DFT results

We ran r²SCAN on AgScO2 in P63/mmc and found that its calculated Eg^dir is 3.100 eV.
We ran HSE06 on Sc6InAlN8 in R3m and found that its calculated energy band gap is 1.35 eV.
When SrHfO3 in R-3c is calculated with LAK, the calculated Eg^dir is 4.985 eV. Measurements on SrHfO3 (Pnma) find a band gap of 6.1 eV (film, spectroscopic ellipsometry).
When alpha-CaF2 is calculated with AM05, the mean atomic volume is 13.6 A^3/atom. When it is measured, the volume is 13.59 Å³/atom (diffraction).